Computed values

1. KCaAt3 (P63/mmc, #194): PET-MAD-S 1.6 (machine-learned potential) volume 48.4 Å³/atom
2. Nb2Se5 (C2/m, #12): MACE-MPA-0 (machine-learned potential) (remark: doubtful: it relaxed to a cell whose proportions differ from the given one's by over 8%) volume 35.3 Å³/atom
3. WN (Pm-3m, #221): MACE-MPA-0 (machine-learned potential) volume 11.8 Å³/atom; vs expt.: WN (P-6m2): volume 10.23 Å³/atom (diffraction)
4. ordered ScTe0.5S0.5 (P63/mmc, #194): PET-MAD-S 1.6 (machine-learned potential) volume 21.1 Å³/atom
5. Ti4RuPtSi4 (C2/m, #12): DFT (r2SCAN) volume 14.8 Å³/atom
6. CaPdN (P42/mmc): optB86b-vdW volume 16.5 Å³/atom
7. YLuCo4Ge4 (Cmmm, #65): DFT (r2SCAN) volume 15.3 Å³/atom
8. ordered HgSe0.75Te0.25 (Cm, #8): DFT (r2SCAN) volume 31.0 Å³/atom